| Crystal | Space group | Case | Functional | Remark | Result | expt. |
|---|---|---|---|---|---|---|
| La2Au3AgAl4 | C222 | Pb substituting for Al (site 2 of 3), 1 in 12 | BEEF-vdW | doubtful: it includes the strain energy of another functional's geometry | substitution energy 1.16 eV | - |
| HfS3Se7Sn4 | No. 156 | - | r²SCAN+rVV10 | - | lattice constant a 3.761 Å; lattice constant c 30.72 Å | - |
| hafnium tantalum niobium nitride HfTa2Nb3N6 | No. 187 | Ti substituting for Ta, site fraction 1/8 | N12 | - | density of states within about 0.4 eV of the Fermi level 0.255 states/eV per atom | - |
| cesium sodium manganese hydride Cs2NaMnH6 | No. 164 | - | MS2 | - | theoretical gap between filled and empty levels 0.978 eV | - |
| As4HfNbTi4Zr2 | No. 38 | - | DFT-r2SCAN | - | formation energy -0.99 eV/atom | - |
| AgAuBr2Cl4Cs2 | No. 69 | - | DFT-PBEsol | - | hole mass (harmonic mean over directions) 0.250 m_e; energy of mixing from Cs2AgAuCl6 and Cs2AgAuBr6 in the I4/mmm structure 0.707 meV/atom | - |
| Mo10PSi5 | No. 5 | neutral vacant Mo site (6-fold site), 32-atom simulation cell | DFT-r2SCAN | - | mean outward shift of the defect site's first shell of neighbours -0.178 Å; largest shift of a host atom 0.245 Å | - |
| AlIn4N3P2 | No. 160 | (11-20) surface, t_film = 3.7 Å | HISS+SOC | - | theoretical band gap 2.91 eV | - |
| PdS2Se4V2 | No. 12 | atomically thin sheet, 2-layer | r²SCAN+rVV10 | - | work function 5.49 eV | - |
| cesium thallium niobium telluride CsTl2NbTe4 | No. 121 | - | DFT-r2SCAN | - | formation energy -0.64 eV/atom | - |
| Sc-Ti-Ni compound ScTiNi | No. 62 | - | PET-OMat-S (machine-learned potential) | - | formation energy -0.36 eV/atom | - |
| As3GaIn3Sb | No. 160 | Fe substituting for Ga, site fraction 1/4 | DFT-r2SCAN | doubtful: the moment doesn't fit the electron count, so bands are partly filled on this k-mesh | net spin moment of the cell 4.63 μB; largest spin moment on one atom 3.494 μB | - |
| Sr3SeTe2 | Immm | (100) surface, 9.1 Å film | SevenNet-0 (machine-learned potential) | - | surface energy 0.52 J/m2 | - |
| Ba2Au | I4/mmm | - | DFT-r2SCAN | - | density of states within about 0.4 eV of the Fermi level 0.883 states/eV per atom | - |
| Sc-Pt-Cu-Zn compound Sc4Pt2CuZn | No. 166 | (11-20) surface, t_film = 9.2 Å | HISS | - | density of states within about 0.2 eV of the Fermi level 0.559 states/eV per atom | - |
| U-Rh-In compound U2Rh2In | No. 127 | - | mBEEF | - | density of states within about 0.4 eV of the Fermi level 2.024 states/eV per atom; spin polarisation near the Fermi level 63.98 %; largest spin moment on one atom 1.954 μB | - |
| beta-P2Zn | No. 14 | Pb substituting for Zn (site 1 of 2), site fraction 1/16 | DFT-r2SCAN | - | substitution energy 3.04 eV | - |
| MgPt2In | I4/mmm | (100) surface, 6.2 Å film | r²SCAN+rVV10 | - | density of states within about 0.2 eV of the Fermi level 0.406 states/eV per atom | - |
| MgTi | P4/nmm | (101) surface, 16.4 Å film | rVV10 | doubtful: it includes the strain energy of another functional's geometry | surface energy 1.48 J/m2 | - |
| chalcopyrite CuGaS2 | I-42d | C substituting for Ga, 25% C | DD-r²SCANH | - | theoretical widest gap near the Fermi level 1.364 eV; theoretical gap between filled and empty levels 1.364 eV; net spin moment of the cell 1 μB; largest spin moment on one atom 0.451 μB | CuGaS2 (I-42d): band gap = 2.53 eV (with an exciton binding energy of 29 meV added, extrapolated to 0 K, by photoluminescence, on a single crystal) |
| scandium manganese silver carbide Sc2MnAgC | No. 123 | - | MS0 | not the ground state | density of states within about 0.4 eV of the Fermi level 0.497 states/eV per atom; spin polarisation near the Fermi level -3.90 %; largest spin moment on one atom 3.435 μB | - |
| cobalt copper sulfide Co3CuS8 | No. 148 | - | PBEsol+DMFT | - | largest lasting moment of a d shell in the paramagnet 0.561 μB; largest instantaneous moment of a d shell 1.457 μB | - |
| AsAu2RbS4 | No. 23 | (0 0 1) surface, t_film = 8.6 Å | DFT-r2SCAN | - | theoretical smallest direct gap 2.067 eV | - |
| Zr-Ru-Pd compound Zr6Ru5Pd | No. 12 | Hf substituting for Zr (14-fold site), site fraction 1/12 | DFT-PBEsol | - | lattice constant a 7.925 Å; lattice constant b 13.77 Å; lattice constant c 4.591 Å; mean distance from the doped site to its 14 nearest neighbours 2.991 Å; change in volume per atom -0.174 % | - |
| hafnium indium carbide Hf2InC | No. 160 | - | DFT-r2SCAN | - | density of states within about 0.4 eV of the Fermi level 0.271 states/eV per atom | - |
| Zr-Ru compound Zr5Ru | No. 12 | (1 0 0) surface, t_film = 5.1 Å | DFT-r2SCAN | - | density of states within about 0.2 eV of the Fermi level 1.366 states/eV per atom | - |
| SrCa4Au2 | P21/m | - | HSE12s+SOC | - | theoretical band gap 0.00 eV | - |
| TaTe2 | P-6m2 | - | DFT (LDA) | - | volume 25.2 Å³/atom | TaTe2 (C2/m): volume = 26.32 Å³/atom (diffraction) |
| Ti-Au-Al compound TiAu2Al | No. 225 | (1 1 0) surface, t_film = 4.5 Å | DFT-PBEsol | - | surface energy 1.38 J/m2 | - |
| SSe7Sn3Ti | No. 156 | P substituting for Se (site 4 of 7), site fraction 1/28 | r²SCAN+rVV10 | - | lattice constant a 3.737 Å; lattice constant c 24.66 Å; mean distance from the doped site to its 3 nearest neighbours 2.608 Å; change in volume per atom -0.374 % | - |
| cobalt nickel germanide CoNiGe4 | No. 69 | neutral vacant Ni site, 24-atom simulation cell | r²SCAN+rVV10 | - | density of states within about 0.4 eV of the Fermi level 0.378 states/eV per atom | - |
| barium gallium fluoride BaGaF5 | No. 15 | - | M06-SX | - | theoretical band gap 8.88 eV | - |